First-principles data

Q: What does r²SCAN give for TaGa6Sr6LiO18 (R-3)?
A: The atomic volume is 14.2 Å3/atom.

Task: estimate the r²SCAN result for WSnMgBaO6 (R3m).
Answer: atomic volume 13.3 Å3/atom

Q: What does r²SCAN give for hauerite (MnS2) (Pa-3)?
A: The atomic volume is 18.5 Å3/atom.
In experiments on it, the volume is 18.76 Å³/atom (diffraction).

Task: estimate the r²SCAN result for In2AsSe (P4/mmm).
Answer: atomic volume 23.7 Å3/atom

Q: What does r²SCAN+rVV10 give for Mg3Se4 (magnesium selenide) (P-3m1)?
A: The atomic volume is 21.9 Å3/atom.

Task: estimate the r²SCAN+rVV10 result for MgPtH (magnesium platinum hydride) (P-6m2).
Answer: atomic volume 12.3 Å3/atom

Task: estimate the r²SCAN result for K2BaO (Cmcm).
Answer: atomic volume 49.7 Å3/atom

Task: estimate the GGA-PBEsol result for Fe6Be3Ga2Si5 (P4/mmm).
Answer: atomic volume 10.5 Å3/atom